DFT results

Formula	Space group	Case	Theory	Remark	Result	experimental value
AgBC₄N₂P₂	Cmm2	-	PBEsol	-	hole eff. mass (directional harmonic avg.) 1.694 m_0; highest zone-center phonon frequency of the computed cell 2260 cm-1	-
Sc5Co4Cu	P4/mmm	-	SG4	-	cell volume per atom 15.0 A^3/atom	-
In3N2P	P3m1	+1% uniaxial strain along [11-20]	PBEsol	-	electronic DOS in a window of about ±0.4 eV centered on the Fermi energy 0.075 states/eV per atom; E_strained − E_unstrained 0.642 meV/atom; uniaxial stress (+ tensile, − compressive) 1.091 GPa	-
Ba₂La₄O₃S₅	Cm	-	PBEsol+D3	doubtful: it includes the strain energy of another functional's geometry	ΔHf -2.60 eV/atom	-
B2 MnZn	-	using the MnAl cell parameters	v2-sregTM	-	electronic DOS in a window of about ±0.2 eV centered on the Fermi energy 0.723 states/eV per atom; avg. Fermi velocity vF 3.469 10⁵ m/s; spin polarization around the Fermi energy -26.24 %; largest local spin magnetic moment μ_spin 3.248 Bohr magnetons	unstrained Mn0.50Zn0.50 (alloy, β1, CsCl type, Pm-3m): ordered moment = 3.4 μB (for Mn, canted, total Mn moment, neutron diffraction)
fluorite-type PtSn₂	Fm3̄m	+2% isotropic strain within the (111) plane	r2SCAN	-	cell volume per atom 23.1 A^3/atom	unstrained PtSn2 (Fm-3m): volume = 22.19 Å³/atom (diffraction)
Al₂NbTi	Pmn2₁	-	PET-OMAD-S (machine-learned potential)	-	polycrystalline shear modulus in the Voigt-Reuss-Hill approximation 66.78 GPa; aggregate Young's modulus Y (VRH) 170.2 GPa; highest zone-center phonon frequency of the computed cell 347.3 cm-1; formation energy referenced to the Pnma phases of TiAl and NbAl -16.57 meV/atom; isotropic Poisson ratio (VRH) 0.274; aggregate compressional wave velocity VP 6.545 km/s	-
Cl₃K₂Tl	Immm	-	r2SCAN	without LO-TO splitting	top zone-centre optical mode 145 cm-1	-
BaLaO₆RuSr	R3	-	PBEsol	not the ground state	cell volume per atom 14.9 A^3/atom	-
Mn3Sn	Pm-3m	-	MS-PBEl	not the ground state	cell volume per atom 15.1 A^3/atom	Mn3Sn (P63/mmc): volume = 15.77 Å³/atom (diffraction)
SeTeZn₂	Pmn2₁	-	PBEsol	-	Debye temperature (elastic) 246.3 K	-
ScTe	P6₃/mmc	+1.6% biaxial strain parallel to (0001), zero out-of-plane strain	HSE06	-	theoretical bandgap energy 0.00 eV	-
As₂Ga₂NbTi	P4mm	-	SevenNet-0 (machine-learned potential)	-	ΔHf -0.54 eV/atom	-
AlBi₃O	Pm3̄m	-	PBEsol+SOC	-	electronic DOS in a window of about ±0.2 eV centered on the Fermi energy 0.385 states/eV per atom	-
CdKNaS₂	I4̄m2	-	r2SCAN	without LO-TO splitting	top zone-centre optical mode 296 cm-1	-
AgInO₈Te₂	C2/m	+1.5% isotropic strain within the (001) plane	HSE06	-	lattice parameter a 9.224 Å; b lattice parameter 5.991 Å; lattice constant c 7.752 Å; density ρ 4.719 g cm⁻³; avg. NN distance rNN 1.867 Å; minimum first-shell coordination distance d_min of Te 1.788 Å	-
CdGa4Sb4S	R3m	-	PET-OMAD-S (machine-learned potential)	-	elastic stiffness c44 20.71 GPa; isotropic Poisson ratio (VRH) 0.287; aggregate compressional wave velocity VP 3.873 km/s; polycrystalline shear wave velocity 2.115 km/s; Debye temperature (elastic) 231.9 K	-
PdNiSi2	Pmc21	-	MACE-MPA-0 (machine-learned potential)	-	cell volume per atom 13.4 A^3/atom	-
Lu3CuO6	P-1	-	DD-r2SCANH+SOC	-	theoretical lowest direct bandgap 2.712 eV	-
TiNbSi2As2	P4mm	-	HSE06	-	electronic DOS in a window of about ±0.2 eV centered on the Fermi energy 0.246 states/eV per atom; polycrystalline shear modulus in the Voigt-Reuss-Hill approximation 111.3 GPa; aggregate Young's modulus Y (VRH) 269.9 GPa; elastic stiffness c11 299.6 GPa; elastic stiffness c12 88.34 GPa; elastic stiffness c13 74.61 GPa	-
AgCu₃Pd₂	P4/mmm	-	LDA	-	ΔHf -0.07 eV/atom	-
MoV₂	P3̄m1	-	TM	-	cell volume per atom 14.0 A^3/atom	-
Ga₄S₅Se	Cm	-	vdW-DF3-opt1	-	ΔHf -0.67 eV/atom	-
Re₄S₅Se₃	Cm	-	r2SCAN+D3(BJ)-ATM	-	theoretical bandgap energy 0.00 eV	-